tetragonal GaPu [I4/mmm], +0.75% uniaxial strain along [110]; SevenNet-0 (machine-learned potential) (remark: doubtful); volume: 22.7 Å³/atom
V3CAs [Cmcm]; r²SCAN+SOC; volume: 12.0 Å³/atom [measured: volume = 12.21 Å³/atom (diffraction)]
orthorhombic AgAlMg2S4 [Ama2]; PET-MAD-S 1.6 (machine-learned potential); volume: 22.0 Å³/atom
rhombohedral BiF6Sr [R-3m], at 8 GPa; PET-OMat-S (machine-learned potential); volume: 14.0 Å³/atom
monoclinic CrRu2 [C2/m], +2.4% biaxial strain in the (001) plane; PET-OMat-S (machine-learned potential); volume: 13.5 Å³/atom
tetragonal CCuY [P42/mmc]; DFT-PBEsol; volume: 15.4 Å³/atom
cubic AgCdPdZn [F-43m]; hybrid DFT (HSE06); volume: 16.6 Å³/atom
orthorhombic GeSi8Sn [Imm2], +2% uniaxial strain along [001]; DFT (r2SCAN); volume: 21.8 Å³/atom
ZrTi6Sn4 [R-3m], -1% biaxial strain in the (0001) plane; DFT (r2SCAN); volume: 19.0 Å³/atom
rhombohedral Fe2Sn4Zn [R-3m]; DFT-PBEsol (remark: not the ground state); volume: 19.2 Å³/atom
tetragonal Mo5Nb3 [P4/mmm]; DFT (r2SCAN); volume: 16.4 Å³/atom
cubic GeMn7 [Fm-3m]; DFT-PBEsol (remark: doubtful); volume: 11.2 Å³/atom
Al2TeSe4 [C2/m]; rVV10; volume: 27.1 Å³/atom
URu2Si2 [I4/mmm]; HISS (remark: not the ground state); volume: 16.3 Å³/atom [measured: volume = 16.37 Å³/atom (diffraction)]
triclinic B2Cu2SSe3 [P1], C2 order with 50% unlike pairs; DFT (r2SCAN); volume: 16.1 Å³/atom
orthorhombic As3GaIn5Sb3 [Pmm2], +2.4% uniaxial strain along [100]; DFT (r2SCAN); volume: 31.0 Å³/atom
double perovskite Cl6Cs2CuSb; MACE-MPA-0 (machine-learned potential); volume: 29.6 Å³/atom
hexagonal AuBiCa [P63/mmc]; r²SCAN+SOC; volume: 27.2 Å³/atom [measured: AuBiCa (F-43m): volume = 26.80 Å³/atom (diffraction)]
monoclinic C7H8Se [P21]; r²SCAN+D3(BJ); volume: 10.6 Å³/atom
orthorhombic TaC (tantalum carbide) [Cmcm]; PET-MAD-S 1.6 (machine-learned potential); volume: 12.3 Å³/atom [measured: TaC (Fm-3m): volume = 11.04 Å³/atom (diffraction)]
tetragonal Al2Co3Mn2Ni [P-4m2]; WC; volume: 11.4 Å³/atom
cubic AgCu4Sc [F-43m]; PET-OMat-S (machine-learned potential); volume: 14.2 Å³/atom
Pb5Hf3Ti2O15 [R3m], at 10 GPa; DFT (r2SCAN); volume: 12.7 Å³/atom
monoclinic C10H10Br2O2 [Cc]; rVV10; volume: 10.8 Å³/atom [measured: volume = 11.84 Å³/atom (295 K, diffraction)]
V7Si [I4/mmm]; MACE-MPA-0 (machine-learned potential); volume: 13.1 Å³/atom
trigonal BaHfO8Ta2 [P-3m1]; optPBE-vdW; volume: 18.4 Å³/atom
orthorhombic Pd2Ru3Sc6 [Immm]; DFT (LDA); volume: 17.1 Å³/atom
SrMoSe3 [Pm-3m]; DFT (r2SCAN); volume: 25.1 Å³/atom
monoclinic AsAuO6Sr2 [C2/m], -0.75% biaxial strain in the (010) plane; hybrid DFT (HSE06); volume: 13.0 Å³/atom
RhC6N6H3 [P-31m], +2.4% biaxial strain in the (0001) plane; PET-OMat-S (machine-learned potential); volume: 14.2 Å³/atom
tetragonal AgAl3CoNi [I4/mmm], I4/mmm order with 80% unlike pairs; DFT-PBEsol; volume: 13.0 Å³/atom
hemusite (Cu6MoS8Sn); hybrid DFT (HSE06); volume: 20.1 Å³/atom